DFT results

1. As₂Ga₅InP₄ (space group Pm), point defect v_Ga× (site 3 of 5), 24-site supercell, all Δμ = 0 relative to the elemental phases: TPSS (remark: doubtful: it includes the strain energy of another functional's geometry) E_f 2.61 eV
2. CaHe2ZrF6 (space group Fm-3m): HSE06 calculated VBM–CBM gap 9.31 eV
3. post-perovskite GeMgO₃, point defect Sn_Mg, 1/6 substitution: r²SCAN calculated largest energy gap near the Fermi level 1.850 eV, calculated HOMO-LUMO energy gap ΔEHL 1.121 eV [expt.: undoped GeMgO3 (Pbca): optical gap = 5.68 eV (polycrystal, 295 K, diffuse reflectance)]
4. Ti2ZrMoSe3S5 (space group Cm): r²SCAN net spin moment 0.17 μB per atom
5. CuIn₃La₃Pd₂(101̄0) (space group P6̄2m), film 19.7 angstroms in thickness: r²SCAN surface energy γ 1.14 J/m^2
6. enargite-type Cu₃S₄Sb, point defect P_S (site 2 of 3), 1/16 substitution: r²SCAN density of states N(E) averaged over approximately EF ± 0.4 eV 0.281 states/eV per atom
7. O₃SnTa(100) (space group C2), film 7.7 angstroms in thickness: PBEsol electron affinity (EA) 5.29 eV
8. CaN₂Sn (space group R3̄m), point defect Ca_Sn×, 28 atoms per supercell: PBEsol (remark: doubtful: the moment doesn't fit the electron count, so bands are partly filled on this k-mesh) net μ_spin per cell 0.743 μ_B, maximum local spin moment 0.068 μ_B
9. YMoN3 (space group Cmcm): LDA (remark: doubtful: it includes the strain energy of another functional's geometry) formation energy per atom -1.23 eV atom⁻¹
10. CoPt(101̄0) (space group P3̄m1), film 4.6 angstroms in thickness: PBEsol (remark: doubtful: the cells may differ in a second way, such as a distortion that only some of them made, so their differences needn't come from the stated change) average distance from each atom to its closest neighbor 2.440 Å, z_max − z_min of the slab's atomic positions 2.403 Å, min. internuclear distance 2.364 Å
11. BaNb4O6 (space group P4/mmm), Pb substituting for Nb (5-fold site), 25% Pb: r²SCAN length of lattice vector a 4.311 Å, lattice parameter c 8.356 Å, ⟨d⟩ from the doped site to its 5 NNs 2.168 Å, volumetric strain based on volume per atom 7.547 %
12. AlIn₂Zr(100) (space group I4/mmm), film 6.2 angstroms in thickness: PBEsol workfunction 4.29 eV
13. Pt₂SiY (space group Pnma), point defect Ge_Si, 1/8 substitution: LDA density of states N(E) averaged over approximately EF ± 0.4 eV 0.376 states/eV per atom
14. AgPd₂Sn (space group C2/m): PBEsol average volume per atom 16.3 Å3/atom
15. Ag₂BiO₂S₂Sb (space group Imma): r2SCAN+D3(BJ) average volume per atom 17.1 Å3/atom
16. Ca₂CuO₃ (space group Immm), point defect Cd_Ca, 1/10 substitution: HSE12s density of states N(E) averaged over approximately EF ± 0.4 eV 0.099 states/eV per atom